Simulation summary

| crystal | symmetry | case | method | result | observed |
|---|---|---|---|---|---|
| monoclinic In₃Ga₃Se₄Te₂ | Cm | atomically thin sheet, number of layers: 2 | revPBE+D3(BJ) | theoretical electronic band gap 1.12 eV | - |
| orthorhombic InS | Pnnm | (010) surface, 10.7 Å film | DFT-LDA | work function 4.50 eV | - |
| orthorhombic TaW₂Mo₃ (010) surface | Cmm2 | slab thickness = 6.7 Å | GGA-PBEsol | work function 4.91 eV | - |
| corundum-type In2O3 | R-3c | (10-11) surface, 9.2 Å film | GGA-PBE | theoretical minimum vertical band gap 0.939 eV | bulk In2O3 (Ia-3): optical gap = 3.7 eV (roughly, the onset of strong absorption, above a weak onset, at an unstated temperature) |